ordered Cs0.2Na0.8H [#12] by PBEsol -> enthalpy of formation -0.16 eV per atom
LiYSSe [R3m] by LDA -> theoretical band gap 1.40 eV
akimotoite (MgSiO3) [R-3] by HSE06+D3(BJ) -> theoretical Eg (direct) 8.393 eV; vs expt.: MgSiO3 (enstatite, Pbca): band gap 8.8 eV (300 K, normal-incidence specular reflectance)
LiI [P-3m1] by r²SCAN+D3(BJ) -> theoretical band gap 4.82 eV; vs expt.: LiI (Fm-3m): band gap 6.4 eV
Y2Zn3Al [Cm] by PBEsol -> V/N 19.5 A^3/atom
Cd2SiGePAs3 [P1] by PBEsol -> CBM effective mass 0.04 m0
PbSiO3 [#221], (001) biaxial strain, ε = -4.5% by LDA (remark: without LO-TO splitting) -> highest-frequency Γ mode without LO–TO splitting 780 cm-1
MgHfAu2Si2 [#187] by PBEsol -> softest optical mode frequency at q = 0 (negative if unstable) 82.08 cm-1
ordered In0.5Al0.5Sb [#115], P = 1 GPa by r²SCAN -> theoretical band gap 1.03 eV
VCu [#123] by optB86b-vdW -> softest optical mode frequency at q = 0 (negative if unstable) 191.1 cm-1
Ti3TeS5 [#8] by r²SCAN+D3(BJ) (remark: doubtful: the cell and its end members may not have kept one structure) -> ΔH_mix relative to TiTe2 (R3m) and TiS2 (R3m) -4.867 meV per atom
SnSi2Ge3 [#119] by PET-OMat-S (machine-learned potential) -> enthalpy of formation 0.07 eV per atom
VPt2 [#139] by PBEsol -> softest optical mode frequency at q = 0 (negative if unstable) 110.0 cm-1
CsTiO6I [P312] by PBEsol (remark: doubtful) -> directionally averaged hole effective mass (harmonic mean) 1.821 m0
Ca2ScNbO6 [#225] by r²SCAN -> V/N 12.9 A^3/atom
InGaPBi [#156] by PET-OMAD-S (machine-learned potential) (remark: without LO-TO splitting) -> highest-frequency Γ mode without LO–TO splitting 312 cm-1